| crystal | symmetry | system | experiment | functional | result |
|---|---|---|---|---|---|
| Cs2SnI6 | Fm-3m, No. 225 | - | volume = 43.67 Å³/atom (293 K, diffraction) | DFT (LDA) | volume 38.8 Å^3/atom |
| zinc blende BeTe | - | (110)-oriented surface, film 11.9 angstroms in thickness | - | DFT-PBEsol | EA 3.69 eV |